Calculated properties

LDA gives ordered InP0.5Sb0.5 (P3m1) (biaxially strained by +1% in the (0001) plane) a density of states N(E) averaged over approximately EF ± 0.2 eV of 0.059 states/eV per atom, an elastic strain energy of 1.978 meV per atom and a mean in-plane stress (negative in compression) of 1.088 GPa. optB88-vdW predicts that Co2NiSi6 (I4/mmm) ((100) in-plane biaxial strain of +2%, no out-of-plane cell relaxation) has a density of states N(E) averaged over approximately EF ± 0.2 eV of 0.286 states/eV per atom. PBEsol predicts that PdPt4 (C2/m) ((001) in-plane biaxial strain of +1%, no out-of-plane cell relaxation) has a density of states N(E) averaged over approximately EF ± 0.2 eV of 1.861 states/eV per atom, an elastic strain energy of 5.394 meV per atom and a mean in-plane stress (negative in compression) of 5.468 GPa. LDA predicts that As2NiV (Pmn21) (ε_[100] = +1.6%, uniaxial) has a density of states N(E) averaged over approximately EF ± 0.2 eV of 0.952 states/eV per atom, a DOS spin polarization near EF of -1.32 % and a maximum atom-resolved spin moment of 0.059 μ_B. PW91 gives rock-salt AsGa (in the AlAs lattice) a density of states N(E) averaged over approximately EF ± 0.2 eV of 0.547 states/eV per atom and an average vF of 9.361 10⁵ m/s. rSCAN gives rock-salt HfN (Fm-3m) (biaxially strained by +0.5% in the (001) plane) a density of states N(E) averaged over approximately EF ± 0.2 eV of 0.287 states/eV per atom and an average vF of 11.35 10⁵ m/s. PBE predicts that HfNi2Sb (P63/mmc) has a density of states N(E) averaged over approximately EF ± 0.2 eV of 0.675 states/eV per atom. PBEsol predicts that Ba2Se6SnZr (P4/mmm) has a density of states N(E) averaged over approximately EF ± 0.2 eV of 0.400 states/eV per atom. r2SCAN predicts that LaRu3Si2 (P6/mmm) (biaxially strained by -1% in the (10-10) plane) has a density of states N(E) averaged over approximately EF ± 0.2 eV of 0.806 states/eV per atom. PBE gives Ag2Al2CoTi (Amm2) (in the TiCoPt2Al2 lattice) a density of states N(E) averaged over approximately EF ± 0.2 eV of 0.614 states/eV per atom. LDA predicts that MnP (Pnma) (remark: doubtful: a missing or small moment may come from starting with too little spin, or none) has a density of states N(E) averaged over approximately EF ± 0.2 eV of 1.016 states/eV per atom. PBE gives tetragonal CsO2 (I4/mmm) (at 2 GPa) a density of states N(E) averaged over approximately EF ± 0.2 eV of 2.138 states/eV per atom, an average vF of 0.943 10⁵ m/s, a ħω_p (directional average) of 1.833 eV, a Drude plasma frequency for light polarized in the basal plane of 1.416 eV, an unscreened plasma frequency along c of 2.463 eV and a mean ρ0 × λ over crystal directions of 13.91 10⁻¹⁶ Ω m². r²SCAN+D3(BJ) gives PSbSiZn (Pmm2) a density of states N(E) averaged over approximately EF ± 0.2 eV of 0.158 states/eV per atom and an average vF of 3.497 10⁵ m/s. LDA predicts that Nb2VN3 (P-6m2) has a density of states N(E) averaged over approximately EF ± 0.2 eV of 0.150 states/eV per atom. WC predicts that MoN2V (R-3m) has a density of states N(E) averaged over approximately EF ± 0.2 eV of 0.817 states/eV per atom and an average vF of 3.943 10⁵ m/s. PBEsol gives HfZr3WC5 (R3m) (-1.5% uniaxial strain along [11-20]) a density of states N(E) averaged over approximately EF ± 0.2 eV of 0.232 states/eV per atom, an elastic strain energy of 3.836 meV per atom and a uniaxial tensile stress (negative in compression) of -6.853 GPa. RPBE gives FeMnPd6 (P4/mmm) a density of states N(E) averaged over approximately EF ± 0.2 eV of 0.747 states/eV per atom, a DOS spin polarization near EF of -22.50 % and a maximum atom-resolved spin moment of 4.003 μ_B. AM05 gives L12 FeNi3 (Pm-3m) (biaxially strained by +2.4% in the (001) plane) a density of states N(E) averaged over approximately EF ± 0.2 eV of 0.743 states/eV per atom, an average vF of 3.218 10⁵ m/s, a DOS spin polarization near EF of -59.37 % and a maximum atom-resolved spin moment of 2.783 μ_B. As measured, unstrained FeNi3 (Pm-3m) has an ordered moment of 2.75 μB (for Fe, neutron diffraction). PBEsol gives Mg4P2PbSb2 (P4/mmm) a density of states N(E) averaged over approximately EF ± 0.2 eV of 0.600 states/eV per atom. PBE predicts that BiCa2O6Ta (P4/mmm) (in the Sr2BiTaO6 lattice) has a density of states N(E) averaged over approximately EF ± 0.2 eV of 0.092 states/eV per atom. SCAN gives AgCu2Ni (I-4m2) a density of states N(E) averaged over approximately EF ± 0.2 eV of 0.455 states/eV per atom and an average vF of 5.942 10⁵ m/s. LDA gives AgO (P42/mmc) (biaxially strained by -0.75% in the (001) plane) a density of states N(E) averaged over approximately EF ± 0.2 eV of 0.455 states/eV per atom, an average vF of 3.533 10⁵ m/s, an elastic strain energy of 0.582 meV per atom and a mean in-plane stress (negative in compression) of -0.786 GPa. PBE gives L12 Au3Ni (P = 8 GPa) (remark: doubtful) a density of states N(E) averaged over approximately EF ± 0.2 eV of 0.590 states/eV per atom. PBEsol predicts that PdCoGeSi (Pmn21) has a density of states N(E) averaged over approximately EF ± 0.2 eV of 0.374 states/eV per atom. r²SCAN+D3(BJ) predicts that HgI (Pm-3m) has a density of states N(E) averaged over approximately EF ± 0.2 eV of 0.328 states/eV per atom, an average vF of 8.647 10⁵ m/s and a relative total energy (I4/mmm phase taken as zero) of 284.7 meV per atom. PBE gives NbW (Cmmm) a density of states N(E) averaged over approximately EF ± 0.2 eV of 0.660 states/eV per atom and an average vF of 7.140 10⁵ m/s. PBEsol predicts that CNNbZr (P4/mmm) (biaxially strained by +1.2% in the (001) plane) has a density of states N(E) averaged over approximately EF ± 0.2 eV of 0.362 states/eV per atom, an average vF of 7.871 10⁵ m/s, an elastic strain energy of 7.230 meV per atom and a mean in-plane stress (negative in compression) of 8.472 GPa. PBE predicts that La2Co3 (Cmce) (+2% biaxial strain in the (001) plane, other dimensions held) has a density of states N(E) averaged over approximately EF ± 0.2 eV of 1.029 states/eV per atom, a DOS spin polarization near EF of -28.08 %, a maximum atom-resolved spin moment of 0.956 μ_B, an elastic strain energy of 6.952 meV per atom and a mean in-plane stress (negative in compression) of 2.850 GPa. When unstrained La2Co3 (Cmce) is measured, the ordered moment is 0.35 μB (powder, for Co, neutron diffraction). PBE+SOC predicts that HfMoP2 (P-3m1) has a density of states N(E) averaged over approximately EF ± 0.2 eV of 0.397 states/eV per atom. r2SCAN gives SSn3Te2 (I4/mmm) (in the Ge3STe2 lattice) a density of states N(E) averaged over approximately EF ± 0.2 eV of 0.161 states/eV per atom. LDA gives CuGe2LaMn (I-4m2) a density of states N(E) averaged over approximately EF ± 0.2 eV of 0.489 states/eV per atom, a DOS spin polarization near EF of -31.57 % and a maximum atom-resolved spin moment of 3.690 μ_B. PBE predicts that C5Hf2Mo2W (R-3m) (biaxially strained by -3% in the (0001) plane) has a density of states N(E) averaged over approximately EF ± 0.2 eV of 0.466 states/eV per atom.